Crystal  Space group  System  Theory  Remark  Result  experimental value
Sc₄OSe₃  Cmmm  in the Sc₄CSe₃ lattice  HSE06  doubtful: the average over energy may be far from the value at the Fermi level itself, and can even change the other way  density of states within about 0.2 eV of the Fermi energy 0.254 states/eV per atom  -
Mo₃S₃SeTe₂  Cm  -  r2SCAN  -  hole effective mass mh* harmonically averaged over directions 0.987 m_e  -
TiIr  Cmmm  -1.5% (001) biaxial strain  optB86b-vdW  -  average volume per atom 14.6 Å³ per atom  unstrained TiIr (P4/mmm): volume 15.21 Å³/atom (diffraction)
ScSb₂SeS₃Br  Cm  -  r2SCAN  -  mean interatomic distance between sulfur and its 3 nearest neighbouring atoms 2.582 Å; mean interatomic distance between selenium and its 3 nearest neighbouring atoms 2.694 Å  -
Ga4BP4Sb  R3m  at 3 GPa  r2SCAN  without LO-TO splitting  ω_max(Γ) 576 cm⁻¹  -
Hf2PbGeO8  Cmmm  -  PBEsol  -  hole effective mass mh* harmonically averaged over directions 1.852 m_e; VRH shear modulus G 92.13 GPa; Young's modulus (Voigt–Reuss–Hill average) 239.4 GPa; Poisson's ratio from the Hill-averaged bulk and shear moduli 0.299; polycrystalline P-wave velocity 6.040 km/s  -
K₂HgSnSe₄  I4̄2m  -1.5% (001) biaxial strain  HSE06  -  lattice strain perpendicular to the (001) planes 0.335 %  -
Al₄PAs₃  P4̄m2  +2% (001) biaxial strain  PBEsol  -  strain energy Es 5.867 meV atom⁻¹; ⟨σ∥⟩ (tension positive) 2.095 GPa  -
Si₃C₂  Cm  +0.8% (001) biaxial strain  r2SCAN  -  cell parameter a 18.11 Å; b-axis lattice constant 2.963 Å; c-axis lattice parameter 4.642 Å; D_calc 2.988 g/cm^3; average nearest-neighbor distance ⟨dNN⟩ 1.860 Å; distance from silicon to the closest atom in its first coordination shell 1.843 Å  -
Al₃InP₃As  Pmm2  -  r2SCAN+D3(BJ)-ATM  -  average volume per atom 22.1 Å³ per atom  -
KNaAg₂C₄N₄  P2/m  -  GAM  -  static k value 4.0  -
Na₂LiTlI₄  Cmmm  -  r2SCAN+D3(BJ)  -  heat of formation -1.45 eV/atom  -